Calculated properties

LDA predicts that Tl₅Br₃I₂ (space group C2/m) has a volume of 36.0 Å³ per atom.
GGA-PBEsol predicts that Ba₂AuO₂I (space group R3̄m) has a volume of 27.8 Å³ per atom.
r²SCAN predicts that BaZrN2 (space group P4/nmm) has a volume of 18.3 Å³ per atom.
HSE gives RbF2 (space group I4/mmm) a volume of 19.7 Å³ per atom.
r²SCAN predicts that AgInS₂O₈ (space group C2/m) has a volume of 13.6 Å³ per atom.
vdW-DF-cx predicts that VWIrAu (space group Pmmm) has a volume of 14.8 Å³ per atom.
PET-OMat-S (machine-learned potential) predicts that NbPdS₂ (space group P6̄m2) has a volume of 18.4 Å³ per atom.
r²SCAN predicts that Y₂B₃C (space group Imm2) has a volume of 11.3 Å³ per atom.
LDA gives BTe (space group P3̄m1) a volume of 20.4 Å³ per atom.
GGA-PBEsol gives Ga5P2As2Sb (space group I-4m2) a volume of 22.7 Å³ per atom.
Experiment gives unstrained KNbO3 (P4mm) a volume of 12.98 Å³/atom (diffraction). r²SCAN predicts that rhombohedral perovskite KNbO₃ (+4.5% uniaxial strain along [11-20]) has a volume of 13.4 Å³ per atom.
GGA-PBEsol predicts that Zr₂N (space group I4₁/amd) (+1.5% biaxial strain in the (001) plane) has a volume of 16.3 Å³ per atom.
LDA+U gives BaSrZnWO₆ (space group F4̄3m) a volume of 12.5 Å³ per atom.
GGA-PBEsol gives SrGeF₆ (space group Fm3̄m) (+1.2% biaxial strain in the (111) plane) a volume of 18.6 Å³ per atom.
HSE gives Pb₂Hg₂Se₃Te (space group P3m1) a volume of 35.6 Å³ per atom.
r²SCAN predicts that In₃GaAs₃Sb (space group R3m) has a volume of 28.6 Å³ per atom.
MACE-MPA-0 (machine-learned potential) predicts that SrAl2Te4 (space group I422) has a volume of 34.3 Å³ per atom.
MACE-MPA-0 (machine-learned potential) gives InFeB₂O₆ (space group R3̄) (-1% uniaxial strain along [11-20]) (remark: not the ground state) a volume of 10.0 Å³ per atom.
OFR2 gives TaNb₂Au₆ (space group R3̄m) (at 2 GPa) a volume of 16.7 Å³ per atom.
MS0 predicts that Al5N3O3 (space group Pmm2) has a volume of 11.3 Å³ per atom.
Measurements on YNi (Pnma) find a volume of 20.34 Å³/atom (diffraction). rev-vdW-DF2 gives YNi (space group Cmcm) (remark: doubtful: it relaxed to a cell whose proportions differ from the given one's by over 8%) a volume of 19.6 Å³ per atom.
r2SCAN+D3(BJ) predicts that Ca2LaC2 (space group R-3m) has a volume of 24.0 Å³ per atom.
TPSS gives RhZnSn (space group F4̄3m) a volume of 18.6 Å³ per atom.
LDA predicts that Pb₃SnSe₄ (space group P4/mmm) has a volume of 26.9 Å³ per atom.
r2SCAN+rVV10 predicts that WMo3S6Te2 (space group P3m1) (+1.2% biaxial strain in the (0001) plane) has a volume of 20.2 Å³ per atom.
rigid-ion Morse (force field) predicts that LiNbO3-type ZnSnO₃ has a volume of 11.0 Å³ per atom.
GGA-PBEsol gives W₂ZnSe₄ (space group Fd3̄m) a volume of 20.4 Å³ per atom.
LDA predicts that TiSHBr (space group R3m) has a volume of 14.6 Å³ per atom.
r²SCAN predicts that SrCuNiZn₂ (space group Cmcm) has a volume of 18.0 Å³ per atom.
optB88-vdW predicts that Bi₂PS (space group R3̄m) has a volume of 26.1 Å³ per atom.
LDA gives KNa₂Sb (space group Fm3̄m) a volume of 26.5 Å³ per atom.
As measured, unstrained MgV2O6 (C2/m) has a volume of 11.28 Å³/atom (diffraction). r²SCAN gives MgV₂O₆ (space group C2/m) (-1.6% biaxial strain in the (001) plane) (remark: doubtful: this method may have relaxed the cell to another structure than the given one) a volume of 12.8 Å³ per atom.